First-principles data

20-µm-thick zinc-blende BN drift layer with a doping concentration of 4×10¹⁵ cm⁻³; VASP (mBJ); breakdown voltage 7080 V; field at which the electron impact ionization coefficient reaches 10⁴ cm⁻¹ 7.57 MV/cm; hole impact ionization threshold energy 7.50 eV
BaCu$_5$Se$_4$ [I-4, no. 82]; r2SCAN; formation enthalpy -0.61 eV per atom
Be(OH)$_2$ [P-4m2, no. 115]; r2SCAN+rVV10; theoretical band gap E$_g$ 5.36 eV
CsSrY$_2$Te$_4$ [R-3m, no. 166]; PBE; V/N 36.3 Å³ per atom
HfO2: the (−111) surface of monoclinic HfO2 with 1 O and 4 H added, structure e0470d; r2SCAN; E − E$_{start}$ -3.06 eV
TlGaF$_6$ [P312, no. 149]; r2SCAN; m*$_{DOS}$,e 0.49 m0; lightest principal electron mass 0.47 m0; electron effective mass in the heaviest direction 0.52 m0; energy of the next band above the CBM at the same k-point, relative to the CBM 5.00 eV; hole DOS mass 5.00 m0; smallest principal effective mass of holes 3.39 m0
WIr$_2$ [C2/m, no. 12]; r2SCAN; formation enthalpy -0.32 eV per atom
Sr$_2$RhTaO$_6$ [C2/m, no. 12]; r2SCAN; mass per unit volume 7.37 g/cm^3; ΔE vs. competing phases -32 meV per atom; cohesive energy (E$_{coh}$) 6.15 eV per atom
Ba$_2$GeSi [Pmmn, no. 59], (001)-oriented surface; PBE; surface energy per unit area 0.24 J/m^2
K$_3$PtAs [Cmcm, no. 63]; HSE06; theoretical band gap E$_g$ 0.00 eV
SrPb(BO$_3$)$_2$ [R-3, no. 148], (10-14)-oriented surface; r2SCAN+rVV10; VBM depth below vacuum (semi-local functional) 6.73 eV; EA (semi-local DFT) 4.14 eV
TaCo$_2$Ni [P4/mmm, no. 123], double counting: fixed, kelvin: 600; PBEsol+DMFT at 600 K with a fixed double counting, paramagnetic; PM-state E$_{gap}$ (DMFT) 0.0 eV; mass enhancement m*/m from DFT+DMFT 1.5; DMFT electronic specific heat coefficient per formula unit 20.5 mJ/(mol K²); largest screened local moment along one axis from paramagnetic DMFT 0.2 μ_B; largest equal-time local moment along one axis in DMFT 1.43 μ_B
Pt$_5$SiSb$_2$ [I4/mcm, no. 140]; r2SCAN; formation enthalpy -0.22 eV per atom
Re$_5$Si$_3$ [I4/mcm, no. 140], (100)-oriented surface; r2SCAN; surface energy per unit area 2.11 J/m^2
ScFe$_2$Si$_2$ [I4/mmm, no. 139]; r2SCAN; V/N 14.4 Å³ per atom; vs measured: ScFe2Si2 (Pbcm): volume = 13.44 Å³/atom (diffraction)
Mn$_2$TeI$_2$ [P-3m1, no. 164]; r2SCAN+rVV10; theoretical band gap E$_g$ 1.24 eV
HfSn$_2$O$_4$ [P4$_2$/mbc, no. 135]; r2SCAN; mass per unit volume 6.62 g/cm^3; cohesive energy (E$_{coh}$) 5.82 eV per atom
NV⁻ in diamond at (−1.5, +1.5, 0)% strain, 0.685% ¹³C; r2SCAN hyperfine tensors; nuclear spin memories per defect 0.274
RbLaSe$_2$ [R-3m, no. 166]; the study of doping limits (r2SCAN+rVV10, against HSE06's band edges); p-type pinning level E$_{pin}$ − E$_{VBM}$ 0.40 eV; depth of the n-type pinning level below the bottom of the conduction band -0.36 eV
LaZn$_3$P$_3$ [Pnma, no. 62]; HSE06; theoretical band gap E$_g$ 0.53 eV; vs measured: LaZn3P3 (hexagonal ScAl3C3-type, P63/mmc): band gap = 0.4 eV (powder, UV-Vis diffuse reflectance)
Pt$_3$Cu$_2$Ga [C2/m, no. 12]; r2SCAN; V/N 14.1 Å³ per atom
NaMgAs [P4/nmm, no. 129]; r2SCAN+rVV10; mass per unit volume 2.99 g/cm^3; ΔE vs. competing phases -96 meV per atom; cohesive energy (E$_{coh}$) 2.79 eV per atom
Ca$_3$Sn$_4$Se$_7$ [R3, no. 146]; HSE06; theoretical band gap E$_g$ 1.36 eV
WS2, doped with 10^20.7 cm⁻³ Nb, grown at 800 °C with anion share 0.8; HSE06 defect energies in mass action (remark: an upper limit); decimal logarithm of the compensation charge density in cm⁻³ 12